Crystal	Space group	Method	Volume per atom [A^3/atom]	measured
barium gallate	P6322	r²SCAN+rVV10	15.7	-
TaFeSi2	Pbam	DFT-r2SCAN	12.9	-
Y247	Cmmm	DFT-r2SCAN	13.3	-
La3Au4Al4	Immm	DFT-r2SCAN	21.8	-
Y3BCl3	I4132	DFT-r2SCAN	23.0	-
Ba(BrO3)2	Fdd2	r²SCAN+rVV10	17.6	Ba(BrO3)2 (C2/c): volume = 17.99 Å³/atom (diffraction)
Ir2HfIn	I4/mmm	DFT-r2SCAN	16.9	-
PtAgBi2	P-3m1	DFT-r2SCAN	24.6	-
FeIr3	I4/mmm	DFT-r2SCAN	14.2	-
CdZnSi2P4	I-4	DFT-r2SCAN	20.1	-
scandium digermanide	Cmcm	r²SCAN+rVV10	18.2	-
Y3GeS2	Immm	DFT-r2SCAN	22.7	-
Ag8Cu8Zn8Sn7TcSe32	C2	r²SCAN+rVV10	24.1	-
CrZr2O6	P-1	r²SCAN+U	10.8	-
Y15C19	P4/mnc	DFT-r2SCAN	15.2	-
Si2Se	Cmcm	DFT-r2SCAN	23.6	-